compound & symmetry & system & experimental value & theory & remark & result \\
\hline
Ga2Al3As5 & R3m & - & - & r²SCAN & without LO-TO splitting & highest phonon wavenumber at q = 0 (without LO–TO splitting) 387 1/cm \\
delafossite CuAlO2 & R-3m & -1% uniaxial strain along [0001] & - & PET-OMat-S (machine-learned potential) & - & strain energy 1.555 meV atom⁻¹; σ (uniaxial, tension positive) -4.920 GPa \\
Cu2TeF6 & R-3 & - & - & rVV10 & - & elastic stiffness c11 75.34 GPa; elastic stiffness c12 74.65 GPa; elastic stiffness c13 17.33 GPa; elastic stiffness c33 22.19 GPa; elastic stiffness c44 19.53 GPa \\
V2ZrC2 & R-3m & - & - & r2SCAN+rVV10+SOC & - & density of states within about 0.2 eV of the Fermi energy 0.381 states/eV per atom \\
In4GeP2S & I-42m & - & - & r²SCAN & - & E_form -0.36 eV/atom \\
ZnCuSr2 & R3m & - & - & GGA-PBEsol & - & E_form -0.13 eV/atom \\
Al2CuSe4 & I-42m & - & - & GGA-PBEsol & - & E_form -0.59 eV/atom \\
VWTaO6 & P42nm & - & - & PET-OMat-S (machine-learned potential) & not the ground state & frequency of the lowest Γ-point optical mode (negative values denote imaginary frequencies) 67.60 1/cm \\
LaSb2O4Br & P4/mmm & - & - & LDA & - & bulk modulus K 81 GPa \\
CrNb6 & C2/m & -0.5% axial strain in the [100] direction & - & r2SCAN+rVV10 & - & density of states within about 0.2 eV of the Fermi energy 1.192 states/eV per atom; strain energy 0.095 meV atom⁻¹; σ (uniaxial, tension positive) -0.442 GPa \\
AgAuRhY & Pmmm & - & - & HSE06 & - & density of states within about 0.2 eV of the Fermi energy 0.088 states/eV per atom \\
Ca2LiAsO & P4/mmm & - & - & HSE06 & - & theoretical energy gap 1.13 eV \\
MgAg2GeO4 & I-4 & - & - & PET-MAD-S 1.6 (machine-learned potential) & doubtful: the cell is unstable against strain in DFT & elastic stiffness c44 10.76 GPa; isotropic Poisson ratio (VRH) 0.428; speed of sound (longitudinal, polycrystalline) 4.617 km s⁻¹; speed of sound (shear waves, polycrystal) 1.636 km s⁻¹; θD from elastic constants 230.9 K \\
nickel orthovanadate & P-1 & - & Ni3V2O8 (Kagome staircase, commensurate antiferromagnetic state, Cmce): band gap 2.35 eV (single crystal, 1.6 K, optical absorption) & vdW-DF-cx & doubtful: the gap is so narrow that the bands may be crossed or inverted & theoretical energy gap 0.02 eV \\
KSrAs & F-43m & on the lattice of KSrP & - & HSE06 & - & theoretical direct gap Eg,dir 2.171 eV \\
NiHf5 & P4/mmm & - & - & GGA-PBEsol & - & volume 19.4 Å^3/atom \\